First-principles data

Formula, Space group, Theory, Atomic volume [A^3/atom], experiment
CaCu12, I4/mmm, r2SCAN meta-GGA, 13.0, -
Sn8PtPd2, P-1, r2SCAN meta-GGA, 24.8, -
Sn2Pd2TaY, Pmn2_1, r2SCAN meta-GGA, 21.7, -
CeAsO3, P2_1/m, r²SCAN+U, 13.9, -
K3VMo3O13·2H2O, C2/m, r2SCAN meta-GGA, 13.1, "volume = 13.09 Å³/atom (293 K, diffraction)"
Sr5Ba4, P6_3/mcm, r2SCAN meta-GGA, 60.8, -
MgY8, Fmmm, r2SCAN meta-GGA, 32.6, -
Gd2RuGa6, Fm-3m, r2SCAN meta-GGA, 18.6, -
In2Mg15Ca2, R-3m, r2SCAN meta-GGA, 24.7, -
PdAu2Sn3, R-3c, r2SCAN meta-GGA, 21.8, -
CrNbSi, P-62m, r2SCAN meta-GGA, 14.7, -
KEuCr2O8, C2/m, r2SCAN meta-GGA, 17.5, -
Sn2NaSb2, R-3m, r²SCAN+rVV10, 30.2, -
C18H14N2, C2/c, r²SCAN+rVV10, 9.5, -
SnAg3Mg4, R-3m, r2SCAN meta-GGA, 19.3, -
Rh5ZrSi, P4/mmm, r2SCAN meta-GGA, 14.9, -